crystal  symmetry  case  method  remark  result  experiment
CsCl-type AlRh  -  -  GGA-PBEsol  -  V/N 13 A^3/atom  -
MgNiZn8O10  Cm  -  r²SCAN  -  magnetic moment 0.1 μ_B/atom  -
ordered Ge1.5Sn1.5N4  P-6  10 GPa  GGA-PBE  -  calculated minimum direct band gap 0.919 eV  -
SrBiO3  P21/c  -  MS2  doubtful: it includes the strain energy of another functional's geometry  ΔE_f -2.0 eV/atom  -
MgS (magnesium monosulfide)  P63mc  uniaxial [1-100] strain of -1.5%, laterally clamped  GGA-PBE  -  electron effective mass 0.26 mₑ  -
GaAlO3  R-3c  2.5 GPa  vdW-DF-cx  -  calculated energy gap 3.2 eV  GaAlO3 (alloy, R-3c): band gap = 6.45 eV (film, XPS energy-loss onset)
AgTlBi2O7  I-4m2  2.5 GPa  AM05  -  V/N 15 A^3/atom  -
GdYO3  P3m1  -  GGA-PBE  -  ρ_calc 6.922 g cm⁻³; mean nearest-neighbor separation 2.302 Å; cell length a 3.707 Å; lattice constant c 5.931 Å; Gd-site bond length averaged over the 7 nearest neighbours 2.415 Å  -